Calculated properties

Task: estimate the PBEsol0 result for Al4AsSb3 (R3m, rhombohedral).
Answer: calculated bandgap 1.64 eV

Task: estimate the DFT-PBEsol result for Zn6Se5Te (P-3m1, trigonal).
Answer: formation energy per atom -0.37 eV/atom

Task: estimate the DFT-r2SCAN result for TaRu2Ni3Al4 (P4mm).
Answer: cell volume per atom 13.0 A^3/atom

Q: What does rVV10 give for EuOI (P4/nmm)?
A: The cell volume per atom is 25.1 A^3/atom.
In experiments on it, the volume is 24.41 Å³/atom (diffraction).

Task: estimate the DFT-r2SCAN result for Mg3Pb4S3Se4 (R3m, rhombohedral).
Answer: cell volume per atom 24.2 A^3/atom

Task: estimate the DFT-HSE06 result for La4Zn4Mg3In (Pm, monoclinic).
Answer: formation energy per atom -0.32 eV/atom

Q: What does WC give for LiMgPdSn (P4222) (remark: doubtful: it includes the strain energy of another functional's geometry)?
A: The formation energy per atom is -0.54 eV/atom.

Task: estimate the PET-MAD-S 1.6 (machine-learned potential) result for Ga2Al4Sb5As (Cm, monoclinic).
Answer: formation energy per atom -0.28 eV/atom

Task: estimate the DFT-PBEsol result for BaP2HfO6 (R-3, rhombohedral).
Answer: calculated min. direct gap 2.668 eV

Task: estimate the DFT-r2SCAN result for Ga7N2P5 (I-4m2) (+1.5% uniaxial strain along [001]).
Answer: strain averaged over the two transverse directions -0.448 %

Q: What does DFT-r2SCAN give for Cu2GaVS4 (I-4, tetragonal)?
A: The CBM effective mass is 1.75 mₑ.

Q: What does PET-MAD-S 1.6 (machine-learned potential) give for CsRbCd2Bi2 (P4mm, tetragonal)?
A: The formation energy per atom is -0.45 eV/atom.

Q: What does PET-OMat-S (machine-learned potential) give for Ti5Ru3 (Im-3m)?
A: The cell volume per atom is 15.0 A^3/atom.

Q: What does DFT (LDA) give for C3H5AuFN (P21/m, monoclinic) (remark: doubtful: it includes the strain energy of another functional's geometry)?
A: The formation energy per atom is -0.22 eV/atom.

Task: estimate the DFT-r2SCAN result for Ba2Sr4N3H3 (C2/m) (+0.5% biaxial strain in the (010) plane).
Answer: strain energy 0.250 meV/atom and mean in-plane normal stress in the tension-positive convention 0.386 GPa

Q: What does HSE12 give for Si3Ge5O16 (P1, triclinic)?
A: The calculated bandgap is 6.48 eV.

Q: What does PET-MAD-S 1.6 (machine-learned potential) give for V8Cd (I4/mmm, tetragonal)?
A: The formation energy per atom is 0.08 eV/atom.

Q: What does SevenNet-l3i5 (machine-learned potential) give for MgCdZn4Se6 (P3m1)?
A: The bulk modulus is 50 GPa.

Task: estimate the LDA+SOC result for NbMoCo6 (P4/mmm, tetragonal).
Answer: net spin moment 0.38 μB/atom

Q: What does DFT-HSE06 give for AcCd2BiO6 (R3, rhombohedral)?
A: The cell volume per atom is 15.2 A^3/atom.

Task: estimate the DFT-r2SCAN result for PdPt2SbTe (P21/m, monoclinic).
Answer: cell volume per atom 20.4 A^3/atom

Q: What does HSE12 give for LiZrCoPb (P4222, tetragonal)?
A: The net spin moment is 0.39 μB/atom.

Task: estimate the rev-vdW-DF2 result for MoPt2Te6 (C2/m, monoclinic).
Answer: cell volume per atom 25.8 A^3/atom

Task: estimate the DFT (LDA) result for KInMo2O8 (P-3m1, trigonal) (remark: doubtful).
Answer: CBM effective mass 2.76 mₑ

Q: What does DFT-HSE06 give for ZrNbRu2Co2 (Imm2) (on the lattice of TiNbRu2Co2)?
A: The density of states within about 0.2 eV of the Fermi energy is 0.800 states/eV per atom.

Q: What does AM05 give for BaSr2Ca3 (P4/mmm, tetragonal)?
A: The density of states within about 0.2 eV of the Fermi energy is 1.512 states/eV per atom.

Q: What does DFT-r2SCAN give for Ga2NSb (P3m1, trigonal) (at 5 GPa)?
A: The cell volume per atom is 17.6 A^3/atom.

Q: What does DFT-HSE06 give for Ca2SiTe4 (P21/m, monoclinic)?
A: The average first-shell bond length around the Te site is 2.497 Å.

Task: estimate the DFT-PBEsol result for InMn2Rh3 (P4/mmm, tetragonal) (+1.6% uniaxial strain along [001]).
Answer: density of states within about 0.2 eV of the Fermi energy 0.635 states/eV per atom, spin polarization near EF 75.79 %, maximum atom-resolved spin moment 3.420 μB, MAE (positive for easy axis) 0.110 meV/atom, magnetocrystalline anisotropy energy per unit volume (positive values favor an easy axis) 1.228 MJ/m³ and orbital moment m_orb of the most strongly magnetic element 0.028 μB

Task: estimate the rVV10 result for Xe (P63/mmc).
Answer: cell volume per atom 54.4 A^3/atom

Task: estimate the DFT-PBEsol result for CoNiAl (I4mm, tetragonal).
Answer: density of states within about 0.2 eV of the Fermi energy 1.427 states/eV per atom, mean magnitude of the group velocity on the Fermi surface 1.794 10⁵ m/s, spin polarization near EF -55.71 %, Hill-averaged shear modulus GH 65.07 GPa, Hill Young's modulus EH 174.8 GPa and C11 225.7 GPa

Q: What does SevenNet-0 (machine-learned potential) give for Cd5Zn2Se7 (R3m, rhombohedral) (+0.5% biaxial strain in the (0001) plane)?
A: The cell volume per atom is 28.3 A^3/atom.